half-Heusler ZrCoSb (space group F4̄3m, No. 216) | PBE0 | polycrystalline shear modulus G: 91.7 GPa | aggregate Young's modulus: 230 GPa | Poisson coefficient ν in the isotropic approximation: 0.252 | C11: 310 GPa | C12: 77.0 GPa | C13: 77.0 GPa; vs observed: Young's modulus = 201 GPa
Ca₃Fe₂Si₃O₁₂ (space group Ia3̄d, No. 230) | r²SCAN+U (remark: in its own antiferromagnetic order) | net spin moment: 0.0 μB/atom